Calculated properties

With DFT (PBE), we obtain for WMoSTe3 (space group P3m1) (remark: doubtful: the gap is so narrow that the bands may be inverted) a hole effective mass (harmonic mean over directions) of 1.155 m0.
Calculations on ordered GaP0.5As0.5 (space group R3m, rhombohedral) with DFT (PBEsol) yield a volume of 21.4 Å^3/atom.
With PET-OMat-S (machine-learned potential), we obtain for Sc2GaN3 (space group I4/mmm, tetragonal) a second-order elastic constant C44 of 145.1 GPa, a Hill-averaged Poisson ratio of 0.220, a polycrystalline longitudinal sound velocity of 8.472 km/s, a polycrystalline transverse sound velocity of 5.076 km/s and a ΘD (elastic) of 750.2 K.
With PET-MAD-S 1.6 (machine-learned potential), we obtain for GeSiO4 (space group P21/c) a volume of 8.5 Å^3/atom.
Calculations on SnSiO4 (space group Cmmm) (+1% uniaxial strain along [001], other dimensions held) with DFT (PBE) yield a mean distance to the closest neighbouring atom of 1.860 Å, a shortest center-to-vertex distance in the O coordination polyhedron of 1.776 Å and a longest O–X distance (X = first-shell neighbor) of 2.297 Å.
With HSE06@PBE, we obtain for ordered Ga0.5Al0.5N (space group Pm, monoclinic) (+2.4% biaxial strain in the (010) plane, other dimensions held) a calculated smallest valence-to-conduction band gap at the same k-point of 3.778 eV.
Calculations on LiMg5O3F5 (space group R3m, rhombohedral) with SevenNet-0 (machine-learned potential) yield a frequency of the lowest Γ-point optical mode (negative values denote imaginary frequencies) of 145.7 1/cm.
Calculations on ordered Ga0.75Al0.25P (space group Amm2, orthorhombic) with GW (G0W0@PBE) yield a calculated energy gap of 2.13 eV.
With vdW-DF2, we obtain for Mo2Pt3Pd (space group Pmm2, orthorhombic) (-1% biaxial strain in the (001) plane) a volume of 16.5 Å^3/atom.
Calculations on CaCuH3 (space group Pm-3m, cubic) with DFT (PBEsol) yield a frequency of the lowest Γ-point optical mode (negative values denote imaginary frequencies) of 153.9 1/cm.
With revPBE, we obtain for ordered PbS0.25Se0.75 (space group I4/mmm, tetragonal) a calculated energy gap of 0.23 eV.
Calculations on CrMnPGe (space group Cm, monoclinic) with MACE-MPA-0 (machine-learned potential) (remark: doubtful: it relaxed to a cell whose proportions differ from the given one's by over 8%) yield a shear modulus (VRH average) of 62.81 GPa, an aggregate Young's modulus Y (VRH) of 146.4 GPa, a Hill-averaged Poisson ratio of 0.165, a polycrystalline longitudinal sound velocity of 4.821 km/s, a polycrystalline transverse sound velocity of 3.053 km/s and a ΘD (elastic) of 425.5 K.
With DFT (PBE), we obtain for AlScO3 (space group Pnma, orthorhombic) a mass density of 3.682 g/cc, a mean distance to the closest neighbouring atom of 1.854 Å, a lattice constant a of 5.143 Å, a unit cell dimension b of 8.205 Å, a unit-cell edge length c of 5.128 Å and a ⟨dNN⟩ (Al site, 8-fold coordination) of 2.388 Å. In the lab, it shows a density of 4.28 g/cm³ (perovskite) and a = 5.232, b = 7.204, c = 4.937 Å (diffraction, on the paper's own axes).
With GFN1-xTB (tight binding), we obtain for PbSi6C7 (space group I-4m2, tetragonal) (remark: doubtful) a hole effective mass (harmonic mean over directions) of 1.112 m0.
With DFT (PBEsol), we obtain for C16 Zr2Rh (-0.75% biaxial strain in the (001) plane) a volume of 19.1 Å^3/atom.
Calculations on ordered HgSe0.5Te0.5 (space group R3m, rhombohedral) with DFT (PBEsol) (remark: doubtful) yield a shear modulus (VRH average) of 13.02 GPa, an aggregate Young's modulus Y (VRH) of 35.68 GPa, a second-order elastic constant C11 of 67.27 GPa, a second-order elastic constant C12 of 36.68 GPa, a second-order elastic constant C13 of 32.38 GPa and a second-order elastic constant C33 of 74.47 GPa.
Calculations on TiBiFe2O6 (space group R3, rhombohedral) (+3% biaxial strain in the (0001) plane) with DFT (PBEsol) yield a volume of 11.5 Å^3/atom.
Calculations on ordered Cd0.2Zn0.8S (space group R3m, rhombohedral) (+2.4% biaxial strain in the (10-10) plane, other dimensions held) with MACE-MPA-0 (machine-learned potential) yield an energy relative to the unstrained structure of 10.97 meV per atom and a mean in-plane stress σ∥ (positive = tensile) of 3.236 GPa.
With DFT (r2SCAN), we obtain for Pt2Pd2GeSi (space group Cm) (-2.4% uniaxial strain along [010]) a longest Pd–X distance (X = first-shell neighbor) of 3.201 Å and an average Poisson strain of 1.047 %.
Calculations on orthorhombic perovskite BaTiO3 (+3% biaxial strain in the (001) plane) with MACE-MPA-0 (machine-learned potential) yield an energy relative to the unstrained structure of 20.80 meV per atom and a mean in-plane stress σ∥ (positive = tensile) of 7.670 GPa.
Calculations on In2GeSiO7 (space group Cm, monoclinic) with SevenNet-l3i5 (machine-learned potential) (remark: without LO-TO splitting) yield a top zone-centre optical mode of 1031 1/cm.
Calculations on Ca2NH (space group P-3m1) (-1% uniaxial strain along [0001]) with DFT (PBEsol) yield a volume of 15.6 Å^3/atom. Experimentally, unstrained Ca2NH (Fd-3m) has a volume of 16.28 Å³/atom (293 K, diffraction).
With DFT (LDA), we obtain for CdSnS2 (space group R3m) (-1.5% uniaxial strain along [1-100]) a volume of 25.2 Å^3/atom.
With DFT (PBE), we obtain for rutile GeO2 (space group P42/mnm) (+4.5% shear strain between [100] and [001]) a mean distance to the closest neighbouring atom of 1.878 Å, a shortest center-to-vertex distance in the Ge coordination polyhedron of 1.878 Å and a longest Ge–X distance (X = first-shell neighbor) of 1.948 Å.